Simulation summary

formula, space group, system, experiment, method, remark, theoretical Eg (direct) [eV]
Y2O3, R-3c, -, "Y2O3 (cubic, Ia-3): band gap = 5.6 eV", PBE0@PBE, -, 6.968
GeSiO4, P21/c, +0.5% uniaxial strain along [010], -, PW91, -, 3.052
wurtzite InP, P6_3mc, +1.6% uniaxial strain along [1-100], "InP (wurtzite, P63mc): band gap = 1.49 eV (nanostructure, 10 K, transient Rayleigh scattering)", GW (G0W0 from PBEsol), -, 1.119
PtAs2, Pa-3, -, -, HSE, -, 1.495
BiSeI, Pnma, -, "BiSeI (Pnma): smallest direct gap = 1.39 eV (film, room-temperature photoluminescence peak)", HSE06@PBE, -, 2.239
Sn3Ge2SiN8, Pm, -1.5% uniaxial strain along [100], -, HSE06@PBE, -, 2.048
CaPbHfTiO6, Pm, -, -, DFT-LDA, doubtful: the cell's symmetry or starting geometry may have kept it from a lower structure, 2.798
ordered GeS0.5Se1.5, C2, +2% biaxial strain in the (100) plane, -, HSE06@PBE, -, 2.726
CsPbCl3, R3m, -1% biaxial strain in the (0001) plane, -, HSE06@PBE, -, 2.524
Be3MgO4, I-42m, -0.5% biaxial strain in the (100) plane, -, r²SCAN+D3(BJ), -, 6.732
BN, Fm-3m, -, "BN (hexagonal layered, P63/mmc): smallest direct gap = 6.36 eV (film, 300 K, photocurrent excitation spectroscopy)", HSE06@PBE, -, 7.338
SiGe2N4, I-42d, -1% biaxial strain in the (001) plane, -, HSE06@PBE, -, 4.362
Ag2Se, Pn-3m, at 0.5 GPa, Ag2Se (P212121) at ambient pressure: band gap = 0.07 eV (approximate), PBE0@PBE, -, 3.363
ordered HfSe1.5Te0.5, P3m1, -, -, optB88-vdW, doubtful: the gap is so narrow that the bands may be crossed or inverted, 0.518
Y3Sc2AlN6, P2/m, -, -, HSE, -, 1.226
YSc2InN4, P2/m, +1.5% biaxial strain in the (001) plane, -, GGA-PBEsol, -, 0.682
CaO, -, -, "smallest direct gap = 6.88 eV (NaCl type, single crystal, 2 K, direct gap at X point)", GW (G0W0 from PBE), -, 6.193
Li2TaNbO6, R3, +3.38% shear strain between [11-20] and [0001], -, HSE06@PBE, -, 5.468
antiperovskite Ca3NBi, -, -, -, HSEsol, -, 1.002
AlB4N3As2, Cm, at 4 GPa, -, GFN1-xTB (tight binding), doubtful: it relaxed to a cell whose proportions differ from the given one's by over 8%, 1.208
AlOCl, -, sheet, -, PBE+U, -, 6.206
ScYAl4N6, Cm, -, -, GGA-PBEsol, -, 2.725
Sn2GeSiO8, C2, +3% uniaxial strain along [100], -, PBE+D3, -, 2.757
Sr2ZnN2, I4/mmm, -1% biaxial strain in the (001) plane, -, GLLB-SC, -, 2.317